- Tl5Br4I (C2/m): HSE calculated bandgap energy 2.84 eV
- C₆Cl₄S₄ (P2₁/c), uniaxial [001] strain of +2.4%: DD-r²SCANH calculated bandgap energy 3.21 eV
- CoPt3Al12 (P4/mmm), -1.5% biaxial strain in the (001) plane: MS1 calculated bandgap energy 0.00 eV
- LiVTe₂ (P3̄m1): r²SCAN calculated bandgap energy 0.00 eV
- C22H12S2 (P21), +4.5% shear strain between [010] and [100]: evGW0@r²SCAN (remark: doubtful: the cells may differ in a second way, such as a distortion that only some of them made, so their differences needn't come from the stated change) calculated bandgap energy 3.00 eV
- Zr₂W₂N₃ (C2/m), uniaxial [100] strain of +1.6%: HSE calculated bandgap energy 0.00 eV
- GdHgAsO (P4/nmm): HSE (remark: doubtful: differences from other cells or methods may come from unequal k-meshes, smearings or other settings) calculated bandgap energy 1.11 eV
- Hg₃SeTe₂ (C2): GGA-PBEsol calculated bandgap energy 0.33 eV
- TiB₄ (Immm): PBEsol+DMFT calculated bandgap energy 0.00 eV
- Ag₂SiSeTe₂ (Cmc2₁), (100) plane strained biaxially by -1.6%: PBE0 calculated bandgap energy 1.94 eV
- In₂TeSe (P6₃mc): HSE06+D3 calculated bandgap energy 0.94 eV
- YAg₃Sb₂ (P3̄m1), constrained to the LaAg₃Sb₂ lattice: GGA-PBEsol calculated bandgap energy 0.00 eV
- FeNi₆Cu (P4/mmm): PBEsol+DMFT calculated bandgap energy 0.00 eV
- AgCNS (C2/c), -1.5% biaxial strain in the (100) plane: vdW-DF2 calculated bandgap energy 2.32 eV; vs measured: AgCNS (C2/c): band gap 3.4 eV (powder, nanostructure, diffuse reflectance)
- TiPt3Ag2 (Cmmm): HSE calculated bandgap energy 0.00 eV
- PdRu₈ (I4/mmm): MVS calculated bandgap energy 0.00 eV